## orthorhombic TiRu2NbO8 [Cmmm], V_O× center (next to 1 Nb, 1 Ru and 1 Ti), 24 atoms/cell
r2SCAN results
remark: doubtful
largest single-site spin moment (m_max): 1.468 μB

## tetragonal MgCr2O4 [I41/amd]
r2SCAN results
largest single-site spin moment (m_max): 2.821 μB
measured: ordered moment 1.63 μB (for Cr, neutron powder diffraction)

## monoclinic CrBr2 [C2/m]
r2SCAN+rVV10 results
remark: not the ground state
largest single-site spin moment (m_max): 3.553 μB

## GaAl7N8 [Pm], C substituting for N (site 2 of 8), 6.25% C
PBEsol results
largest single-site spin moment (m_max): 0.280 μB

## CdCl2-type NiI2, 2D sheet, layer count 3
PBE+D3(BJ) results
remark: not the ground state
largest single-site spin moment (m_max): 1.229 μB

## KMnO2 [Pnma]
vdW-DF-cx results
largest single-site spin moment (m_max): 3.393 μB

## orthorhombic HfTaTi2O8 [Cmm2]
HSE06 results
largest single-site spin moment (m_max): 0.588 μB

## ordered TiCl1.5Br1.5, 2D sheet
PBE results
largest single-site spin moment (m_max): 0.794 μB

## rutile MoO2
revPBE results
largest single-site spin moment (m_max): 1.774 μB

## Fe3GaO6 [R3]
LDA results
largest single-site spin moment (m_max): 3.929 μB

## O3-type NaCrS2 [R-3m], (11-20) surface, 3.5 Å film
r2SCAN results
largest single-site spin moment (m_max): 3.071 μB

## rhombohedral CrSiTe3 [R-3], 2D sheet, layer count 2
LDA results
largest single-site spin moment (m_max): 3.567 μB

## TiBr3, 2D sheet
WC results
largest single-site spin moment (m_max): 0.745 μB

## orthorhombic CrOCl [Pmmn], 2D sheet, 1 ML
LDA+U results
largest single-site spin moment (m_max): 3.014 μB

## orthorhombic Fe3Co2 [Fmmm], (010) face, slab thickness = 4.0 Å
PBEsol results
largest single-site spin moment (m_max): 2.830 μB

## cubic CoSe2 [Pa-3]
HSE06 results
largest single-site spin moment (m_max): 1.262 μB

## rhombohedral GeCr2SiTe6 [R3], 2D sheet, 1 ML
PBE+D3(BJ) results
largest single-site spin moment (m_max): 3.026 μB

## A15 V3Ga [Pm-3n], Zn substituting for Ga, 1 in 8
PBE results
largest single-site spin moment (m_max): 0.000 μB

## o-YMnO3, (100) face, slab thickness = 5.6 Å
PBEsol results
largest single-site spin moment (m_max): 2.956 μB

## FeSi-type RuSi, Si_Ru× center, 32 atoms/cell
r2SCAN results
largest single-site spin moment (m_max): 0.001 μB

## ilmenite NiTiO3 [R-3], (0001) face, slab thickness = 9.0 Å
PBEsol results
remark: not the ground state
largest single-site spin moment (m_max): 1.431 μB

## rhombohedral GdYSb2 [R-3m]
r2SCAN+D3(BJ) results
largest single-site spin moment (m_max): 7.064 μB

## Cs4Cl3Br [Pmmm], Te substituting for Br, 1 in 4
LDA results
remark: doubtful
largest single-site spin moment (m_max): 0.395 μB

## tetragonal BaCr2As2 [I4/mmm], (101) face, slab thickness = 3.9 Å
PBE results
remark: not the ground state
largest single-site spin moment (m_max): 3.561 μB